Computed values

Within r²SCAN, the (1 1 0) surface plane of GdNbO4 (gadolinium niobium oxide) (space group C2/c) (thickness t = 9.6 Å) is found to have a calculated band gap of 3.89 eV. Experimentally, bulk GdNbO4 (monoclinic fergusonite, C2/c) has a band gap of 4.93 eV (powder, UV-vis diffuse reflectance).
Cs2ZrCl4Br2 (space group C2/m) was studied in LDA, where its mean electron effective mass equals 2.21 electron masses.
As substituting for Al (site 2 of 3) in WAl5 (space group P6322) (1 in 40) was studied in N12 (remark: doubtful: it includes the strain energy of another functional's geometry), where its substitution energy equals 0.48 eV.
The (1 1 0) surface plane of La-Zn-In compound La3ZnIn2 (space group P4/mmm) (thickness t = 5.3 Å) was studied in r²SCAN, where its mean distance to the nearest neighbour equals 3.246 Å, its distance between the film's outermost nuclei equals 3.111 Å and its shortest distance between two atoms equals 3.161 Å.